Computed values

Q: What does HSE06 hybrid DFT give for the (111) surface of C24H32CuN4O6 (space group P-1) (ending in H over half a plane of H, C (out of CH), C (out of CH), H, half a plane of C, C, H, H (out of CH), H (out of CH), C, CO, half a plane of H and C2H3ON, from the bulk band edges)?
A: The E_vac − E_CBM is 2.44 eV.

Q: What does HSE06 hybrid DFT give for a Se monovacancy (VSe) in BiInSe3 (space group Cmc21) (Wyckoff position 4a (0, 0.08, 0.34)) (remark: further charges may be stable)?
A: The charge-state transition level (2+/0) referenced to the VBM is 1.16 eV and the charge-state transition level (2+/0) under the CBM is 0.33 eV.

Task: estimate the r2SCAN+rVV10 with HSE06 band edges result for Te on As's site in Sr3SnAs4 (space group Pnma) (site 4c at 0.02 0.25 0.39, in the growth that favours it most) (remark: further charges may be stable).
Answer: midgap formation energy 0.90 eV

Task: estimate the r2SCAN with HSE06 band edges result for an interstitial H atom (H_i) in indium vanadate-III (at the defect's most favorable μ limit).
Answer: midgap formation energy 0.03 eV

Task: estimate the r2SCAN meta-GGA result for Ta on Zr's site next to a vacancy of Zr in monoclinic ZrO2 (space group P21/c) (remark: the host may rearrange around Ta_Zr–v_Zr(0); the host may rearrange around v_Zr(-1); v_Zr can rearrange into a lower defect).
Answer: pair binding energy (positive = bound) for Ta_Zr^1+ + V_Zr^1- → (Ta_Zr-V_Zr)^0 0.41 eV

Task: estimate the r2SCAN meta-GGA result for Heusler ScCu2In (space group Fm-3m).
Answer: atomic volume 16.1 A^3/atom
When ScCu2In (Fm-3m) is measured, the volume is 16.09 Å³/atom (diffraction).

Q: What does r2SCAN+rVV10 give for Ba3Rh (space group Cmcm)?
A: The atomic volume is 42.0 A^3/atom.

Q: What does r2SCAN with HSE06 band edges give for C on P's site in BaSi7P10 (space group P1) (site 1a at 0.35 0.43 0.25, in the growth that favours it most)?
A: The midgap formation energy is 1.51 eV.

Task: estimate the HSE06 hybrid DFT result for vanadium at the Dy position in Cs3Tb2DyS6 (space group C2/m) (remark: 4f levels left out).
Answer: charge-state transition level (1+/0) referenced to the VBM 0.52 eV, charge-state transition level (1+/0) under the CBM 2.48 eV, charge-state transition level (0/1-) referenced to the VBM 1.87 eV and charge-state transition level (0/1-) under the CBM 1.12 eV

Task: estimate the HSE06 hybrid DFT result for C at the O position (CO) in sodium metaphosphate (NaPO3) (space group P-1) (crystallographic site 2i, (x, y, z) = (0.13, 0.91, 0.24)) (remark: further charges may be stable).
Answer: charge-state transition level (2+/0) referenced to the VBM 2.45 eV, charge-state transition level (2+/0) under the CBM 4.76 eV, charge-state transition level (0/1-) referenced to the VBM 3.76 eV, charge-state transition level (0/1-) under the CBM 3.44 eV, charge-state transition level (1-/2-) referenced to the VBM 5.54 eV and charge-state transition level (1-/2-) under the CBM 1.66 eV

Q: What does r2SCAN+rVV10 give for PtSnF6 (space group C2/m)?
A: The computed 1L band gap is 2.26 eV and the computed monolayer bandgap with SOC is 1.99 eV.

Task: estimate the r2SCAN meta-GGA result for the (100) surface of UFeSi (space group Pnma) (ending in Si over Fe).
Answer: half the trace of the surface stress tensor (tensile positive) 1.1 N/m

Q: What does r2SCAN+rVV10 with HSE06 band edges give for F at the S position (FS) in BiInS3 (space group P21/m) (2e site at (0.43, 0.25, 0.15), most favorable growth conditions for the defect) (remark: further charges may be stable)?
A: The formation energy in the +1 charge state with the Fermi level at the valence band maximum is -0.73 eV and the formation energy in the 0 charge state with the Fermi level at the valence band maximum is 1.18 eV.

Task: estimate the HSE06 hybrid DFT result for a Na2ZnS2(010) slab (space group Ibam) (Na termination above S, from the bulk band edges).
Answer: ionization potential (IP) 5.39 eV

Task: estimate the r2SCAN+rVV10 with HSE06 band edges result for In on Cu's site in CuIn3P2Te2 (space group P-4m2) (in the growth that favours it most) (remark: further charges may be stable).
Answer: midgap formation energy 0.77 eV

Task: estimate the r2SCAN meta-GGA result for a (101)-oriented surface of tristrontium silicate (Sr3SiO5) (space group P4/ncc) (a half-occupied layer of O termination above O, from the bulk band edges).
Answer: ionization potential (IP) 5.06 eV

Task: estimate the r2SCAN+rVV10 result for an ordered In0.25Al0.75Sb(110) slab (space group P-43m) (Al2Sb2 termination above InAlSb2 and, on the other side, InAlSb2 termination above Al2Sb2).
Answer: mean surface energy γ 0.70 J/m2, energy of the lowest unoccupied surface state below the CBM 0.27 eV and directionally averaged mean tensile surface stress f 0.5 N/m

Q: What does r2SCAN+rVV10 give for SrPb2As2 (space group R-3m)?
A: The layer thickness z_max − z_min from atomic coordinates is 6.84 angstrom, the layer strain upon isolation from the bulk is -1.7 %, the interlayer spacing in the crystal is 9.38 angstrom and the closest atomic contact between neighboring layers is 3.65 angstrom.

Task: estimate the r2SCAN+rVV10 with HSE06 band edges result for S on Se's site in GaSe (space group C2/m) (site 4i at 0.34 0 0.32, in the growth that favours it most).
Answer: midgap formation energy 0.09 eV

Task: estimate the RPA+ on HSE06's orbitals result for migration of the As interstitial in germanium (Ge) (q=0, unpaired electrons: 1) (remark: The program warned of gap_may_close and lost_moment).
Answer: E_m (3D) 0.11 eV

Q: What does r2SCAN with HSE06 band edges give for a Si monovacancy (VSi) in BeSiAsP (space group I212121) (at the defect's most favorable μ limit) (remark: further charges may be stable)?
A: The midgap formation energy is 2.47 eV.

Task: estimate the HSE06 hybrid DFT result for W migration by the interstitial mechanism in Si2N2O (space group Cmc21) (orthorhombic, charge +2, unpaired electrons: 2) (remark: If the spin changes on the way, to 4 unpaired electrons, the barrier in r2SCAN could be as low as 0.76 eV; If the spin changes on the way, to 4 unpaired electrons, the barrier in HSE06 could be as low as 0.77 eV).
Answer: [0 0 1] migration barrier 0.99 eV

Q: What does r2SCAN meta-GGA give for the (210) surface of KBaAsO4 (space group Pnma) (ending in O over O, from the bulk band edges)?
A: The ionization potential (IP) is 6.57 eV.

Q: What does HSE06 hybrid DFT give for palladium(II) fluorosulfate (PdS2O6F2) (space group P-3)?
A: The computed 1L band gap is 3.51 eV.